{"formula": "NdMg2La", "sg": "Fm-3m, #225", "xc": "PET-OMat-S (machine-learned potential)", "remark": "not the ground state", "volume [Å³/atom]": 30.3}
{"formula": "Ti8Ni", "sg": "I4/mmm, #139", "case": "at 12 GPa", "xc": "GFN1-xTB (tight binding)", "volume [Å³/atom]": 15.8}
{"formula": "Sc4TeS2", "sg": "Cmcm, #63", "xc": "DFT (r2SCAN)", "volume [Å³/atom]": 20.5}
{"formula": "KAsTi2O6", "sg": "Amm2, #38", "case": "at 6 GPa", "xc": "PET-OMAD-S (machine-learned potential)", "volume [Å³/atom]": 11.5}
{"formula": "C14H12N2O4", "sg": "P-1, #2", "case": "under biaxial strain of +1.6% in the (001) plane", "xc": "r2SCAN+rVV10", "volume [Å³/atom]": 9.1, "experimental value": "unstrained C14H12N2O4 (P-1): volume = 9.71 Å³/atom (173 K, diffraction)"}
{"formula": "Bi2Se2Te", "sg": "R3m, #160", "xc": "CHGNet 0.3.0+D3(BJ) (machine-learned potential)", "remark": "doubtful: it relaxed to a cell whose proportions differ from the given one's by over 8%", "volume [Å³/atom]": 29.5, "experimental value": "Bi2Se2Te (R-3m): volume = 29.43 Å³/atom (diffraction)"}
{"formula": "GaLuO3", "sg": "Cmcm, #63", "xc": "DFT-PBEsol", "volume [Å³/atom]": 10.4}
{"formula": "C2As2F12N2Te4", "sg": "P21/c, #14", "case": "at 4 GPa", "xc": "r2SCAN+D4", "volume [Å³/atom]": 15.8}
{"formula": "W4VB6", "sg": "Cmmm, #65", "xc": "PET-MAD-S 1.6 (machine-learned potential)", "volume [Å³/atom]": 9.7}
{"formula": "K2TeBr4I2", "sg": "C2/m", "case": "-3% biaxial strain in the (010) plane", "xc": "hybrid DFT (HSE06)", "volume [Å³/atom]": 38.1}
{"formula": "Y3Pt2AuIn3", "sg": "P-62m", "xc": "HSEsol", "volume [Å³/atom]": 21.3}
{"formula": "AgCuNiSn", "sg": "Pmmm, #47", "xc": "DFT-PBEsol", "volume [Å³/atom]": 14.7}
{"formula": "Cu4Ni", "sg": "I4/mmm, #139", "xc": "DFT (LDA)", "volume [Å³/atom]": 10.7}
{"formula": "V3GaC", "sg": "Cmcm, #63", "case": "at 3 GPa", "xc": "DFT-PBEsol", "volume [Å³/atom]": 11.7}
{"formula": "SrLaPt2P2", "sg": "P-3m1, #164", "xc": "DFT (r2SCAN)", "volume [Å³/atom]": 21.6}
{"formula": "Sc3VC2P2", "sg": "P-3m1, #164", "xc": "HSEsol", "volume [Å³/atom]": 13.8}
{"formula": "Co2Zn2Ni3", "sg": "R3m, #160", "xc": "DFT-PBEsol", "volume [Å³/atom]": 11.2}
{"formula": "ordered Sn3.5Si2.5Pb", "sg": "R3m, #160", "xc": "PET-OMAD-S (machine-learned potential)", "volume [Å³/atom]": 29.7}
{"formula": "TaNbPt", "sg": "Fmmm, #69", "xc": "DFT (r2SCAN)", "volume [Å³/atom]": 17.6}
{"formula": "RhSbS", "sg": "Pmn21, #31", "case": "-0.75% strain applied along the [100] axis", "xc": "DFT-PBEsol", "volume [Å³/atom]": 18.7}
{"formula": "ordered PbS0.625Se0.125Te0.25", "sg": "P2/m, #10", "xc": "DFT (r2SCAN)", "volume [Å³/atom]": 29.0}
{"formula": "YbNi2As2", "sg": "I4/mmm, #139", "case": "under biaxial strain of -1% in the (100) plane", "xc": "SevenNet-0 (machine-learned potential)", "volume [Å³/atom]": 16.2}
{"formula": "Hf8Zn", "sg": "I4/mmm, #139", "xc": "PET-MAD-S 1.6 (machine-learned potential)", "volume [Å³/atom]": 21.2}
{"formula": "CdGeCl4", "sg": "C2/m, #12", "xc": "r2SCAN+rVV10", "volume [Å³/atom]": 25.0}
{"formula": "VPd2", "sg": "Immm", "case": "+1% biaxial strain in the (010) plane", "xc": "hybrid DFT (HSE06)", "volume [Å³/atom]": 14.1, "experimental value": "unstrained VPd2 (Immm): volume = 14.18 Å³/atom (diffraction)"}
{"formula": "ordered Cd0.6Zn0.4S0.2Te0.8", "sg": "R3m, #160", "xc": "r2SCAN+rVV10", "volume [Å³/atom]": 30.1}
{"formula": "Fe4PtPd", "sg": "F-43m, #216", "case": "+2% strain applied along the [001] axis", "xc": "EAM (force field)", "volume [Å³/atom]": 12.6}
{"formula": "ordered CaIrSi0.75Ge0.25", "sg": "R3, #146", "xc": "DFT (r2SCAN)", "volume [Å³/atom]": 21.3}
{"formula": "MnPd2", "sg": "Pnma, #62", "xc": "DFT-PBEsol", "volume [Å³/atom]": 14.2}
{"formula": "ZnAs2Te", "sg": "R3m, #160", "case": "under biaxial strain of +0.5% in the (0001) plane", "xc": "PET-MAD-S 1.6+D3(BJ) (machine-learned potential)", "volume [Å³/atom]": 25.3}
{"formula": "NiPd5C2", "sg": "C2, #5", "xc": "r2SCAN+rVV10", "volume [Å³/atom]": 12.4}
{"formula": "Ir2AgPt3Ni2Al8", "sg": "Amm2", "xc": "DFT (r2SCAN)", "volume [Å³/atom]": 13.7}